{"formula": "B₂NAs", "sg": "P6̄m2", "xc": "rev-vdW-DF2", "remark": "doubtful", "lattice constant c [Å]": 6.643}
{"formula": "NaLiNb2O6", "sg": "R3", "xc": "PBE", "remark": "doubtful: it includes the strain energy of another functional's geometry", "energy of formation [eV per atom]": -2.50}
{"formula": "NbTiO4", "sg": "P4/mmm", "case": "+0.8% uniaxial strain along [001]", "xc": "PBEsol", "lattice constant a [Å]": 3.440, "lattice constant c [Å]": 4.909, "density [g/cm³]": 5.853, "mean distance to the nearest neighbour [Å]": 2.112, "shortest distance from Nb to its first shell of neighbours [Å]": 2.115, "longest distance from Nb to its first shell of neighbours [Å]": 2.115}
{"formula": "Cd6Te5Se", "sg": "P31m", "case": "+2.4% biaxial strain in the (0001) plane", "xc": "r2SCAN", "mean electron mass [electron masses]": 0.09}
{"formula": "A15 OsNb₃", "sg": "Pm3̄n", "case": "+1% axial strain in the [001] direction", "xc": "PBE", "volume [Å³ per atom]": 17.2, "observed": "unstrained OsNb3 (Pm-3n): volume = 16.93 Å³/atom (diffraction)"}
{"formula": "rhombohedral barium titanate", "case": "biaxial ε_∥ = -3%, (0001) plane", "xc": "PBEsol", "mean electron mass [electron masses]": 0.70, "observed": "BaTiO3 (P4mm): electron mass = 6.5 m_e (n-type)"}
{"formula": "CsCl-type FeV", "xc": "PET-OMat-S (machine-learned potential)", "remark": "without LO-TO splitting", "top optical phonon [cm⁻¹]": 203}
{"formula": "Al₂GaYN₄", "sg": "C2/m", "case": "+1% axial strain in the [100] direction", "xc": "LAK", "remark": "doubtful: the cells may differ in a second way, such as a distortion that only some of them made, so their differences needn't come from the stated change", "mean electron mass [electron masses]": 0.53}